First-principles data

Calculations on NbMo2GeSi5 [Cm] with MACE-MPA-0 (machine-learned potential) yield a mean atomic volume of 14.1 Å³ per atom. With DFT (r2SCAN), we obtain for Co [Fm-3m] a mean atomic volume of 10.9 Å³ per atom. As measured, it has a volume of 11.13 Å³/atom (diffraction).